DFT results

Formula	Symmetry	System	experiment	Theory	Atomic volume [Å³ per atom]
hexagonal Zr$_3$O	P6$_3$22	at 15 GPa	Zr3O (R-3c) at ambient pressure: volume = 17.83 Å³/atom (diffraction)	DFT-r2SCAN	16.4
tetragonal Sc$_5$Rh$_4$Cu	P4/mmm	-	-	DFT-PBEsol	16.3
orthorhombic TaCo	Pnma	-	-	DFT-r2SCAN	14.1
hexagonal TaZn$_3$	P-6m2	-	-	TM	15.1